An oxygen dopant on a nitrogen site (O_{N}) in Al2NP in R3m, No. 160 (6.25% O doping) was studied in LDA, where its calculated highest occupied to lowest unoccupied eigenvalue gap equals 0.000 eV. LiZnPSe4 in I-4 was studied in r2SCAN, where its reciprocal of the direction-averaged inverse hole effective mass equals 0.752 m0. the Pb2SSe(110) surface in P4/mmm, No. 123 (6.0 Å thick) was studied in WC, where its ionization potential (IP) equals 4.38 eV. Hf5ZrN4 in Pm, No. 6 was studied in r2SCAN, where its near-Fermi-level density of states (DOS, window half-width ≈ 0.4 eV) equals 0.310 states/eV per atom and its Hf3N2–Zr3N2 mixing energy (R-3m endmembers as reference) equals 0.274 meV atom⁻¹. The (010) surface of Ga2Al3Sb5 in Cm (4.4 Å film) was studied in HSE06@PBE, where its calculated E_gap equals 1.77 eV. Y3BiO4SeS in Amm2 was studied in MACE-MPA-0 (machine-learned potential), where its maximum zone-centre phonon frequency ω_max of the modelled cell equals 565.5 cm⁻¹. Within r2SCAN+rVV10, Y4Ti3NiO12 in P-1, No. 2 (remark: not the ground state) is found to have a magnetic moment per atom of 0.15 Bohr magnetons per atom. In experiments on Nb (Im-3m), the mean surface energy is 2.1 J/m² (high temperature, near melting point). the bcc columbium(110) surface (4.7 Å thick) was studied in revPBE (remark: doubtful: it includes the strain energy of another functional's geometry), where its γ_surf equals 2.01 J/m2. Within rVV10, a chromium dopant on a tungsten site (Cr_{W}) (next to 4 Mo and 4 W) in W3Mo4 in R3m, No. 160 (1/12 substitution) is found to have a near-Fermi-level density of states (DOS, window half-width ≈ 0.4 eV) of 0.581 states/eV per atom. Within PBE, the (001) surface of Ta2NbGe3Si3 in C2 (6.7 Å film) is found to have an average nearest-neighbor distance of 2.625 Å, a film thickness measured between the outermost atomic centers of 4.851 Å and a minimum atomic pair distance r_min of 2.546 Å. Within LDA, a phosphorus dopant on a selenium site (P_{Se}) (site 4 of 4) in WMo3S4Se4 in P3m1, No. 156 (25% P doping) (remark: doubtful) is found to have a total magnetic moment per cell of 0.000 μ_B and a maximum spin magnetic moment on a single atom of 0.000 μ_B. The (11-20) surface of Si2CGe in R3m (10.0 Å film) was studied in revPBE (remark: doubtful), where its near-Fermi-level density of states (DOS, window half-width ≈ 0.2 eV) equals 0.322 states/eV per atom. Pb3HfZrTiO9 in Cm was studied in SevenNet-0 (machine-learned potential), where its enthalpy of formation equals -2.47 eV atom⁻¹. A 2D sheet of HfTaS2Te2 in P2/m, No. 10 (1-layer slab) was studied in LDA, where its vacuum work function equals 4.87 eV. Within r2SCAN, the (11-20) surface of AgCrTe2 in R3m (8.2 Å film) is found to have a maximum spin magnetic moment on a single atom of 3.310 μ_B. As measured, bulk Cs2PtI6 (Fm-3m) has a band gap of 1.3 eV (powder, experimental gap). Within HSE06@PBE, the (111) facet of vacancy-ordered double perovskite cesium hexaiodoplatinate(IV) (13.0 Å thick) is found to have a calculated E_gap of 1.53 eV. the Hf5ZrN6(100) surface in C2/m, No. 12 (20.3 Å thick) was studied in r2SCAN, where its average nearest-neighbor distance equals 2.214 Å, its film thickness measured between the outermost atomic centers equals 18.31 Å and its minimum atomic pair distance r_min equals 2.100 Å. Within MACE-MPA-0 (machine-learned potential), Mg2SiGeO6 in Cm, No. 8 is found to have a Voigt–Reuss–Hill shear modulus of 40.04 GPa, a modulus of elasticity (Hill average) of 109.7 GPa, a maximum zone-centre phonon frequency ω_max of the modelled cell of 888.0 cm⁻¹ and a MgSiO3–MgGeO3 mixing energy (C2/m endmembers as reference) of 8.920 meV atom⁻¹. HfZr2N3 in Immm, No. 71 was studied in PBE, where its V/N equals 12.0 Å³/atom. A 2D sheet of InGa5Se4S2 was studied in HSE06@PBE (remark: doubtful), where its CBM depth below vacuum equals 3.56 eV. Na2AgCuI4 in P-42m, No. 111 was studied in B3LYP (remark: doubtful: it includes the strain energy of another functional's geometry), where its Na3CuI4–Ag3CuI4 mixing energy (P-43m endmembers as reference) equals 1.893 meV atom⁻¹. the BeZnSe2(11-20) surface in P3m1, No. 156 (7.7 Å thick) was studied in PET-OMat-S (machine-learned potential), where its γ_surf equals 0.24 J/m2. the anti-CdI2-type dititanium monoxide(11-20) surface in P-3m1, No. 164 (6.0 Å thick) was studied in LDA, where its calculated E_gap equals 0.00 eV. Within SCAN, the MgZnSSe(11-20) surface in P3m1, No. 156 (10.1 Å thick) is found to have a CBM depth below vacuum of 3.37 eV. Within PBE, the orthorhombic KCNS(010) surface (13.1 Å thick) (remark: doubtful: it includes the strain energy of another functional's geometry) is found to have a γ_surf of 0.16 J/m2. Within PBE, Cd3S2Se in I-4m2, No. 119 is found to have a V/N of 27.2 Å³/atom. Within PET-OMAD-S (machine-learned potential), Ti2ZrCN2 in I4/mmm, No. 139 is found to have a bulk modulus B_0 of 246 GPa. A neutral tin-on-sulfur antisite defect (Sn_{S}) (next to 2 Nb and 1 Sn) in NbSnS4 in P2/m, No. 10 (pure-element reservoirs, 24-atom supercell) was studied in PET-OMAD-S (machine-learned potential) (remark: doubtful: it includes the strain energy of another functional's geometry), where its E_form equals 1.07 eV. As measured, InSb (zinc blende, F-43m) has a work function of 4.77 eV. the β-Sn-type indium monoantimonide(100) surface (17.4 Å thick) was studied in PBE, where its vacuum work function equals 4.15 eV. A neutral gallium-on-phosphorus antisite defect (Ga_{P}) (site 2 of 5) in Ga4Al2P5As in Pmm2, No. 25 (pure-element reservoirs, 48-atom supercell) was studied in PBEsol, where its E_form equals 2.56 eV. A sheet of NiSnBr6 in R3 (2 layers) was studied in HSEsol, where its CBM depth below vacuum equals 5.03 eV. the wurtzite indium mononitride(11-20) surface (7.2 Å thick) was studied in PBE, where its average nearest-neighbor distance equals 2.118 Å, its film thickness measured between the outermost atomic centers equals 5.448 Å and its minimum atomic pair distance r_min equals 2.080 Å.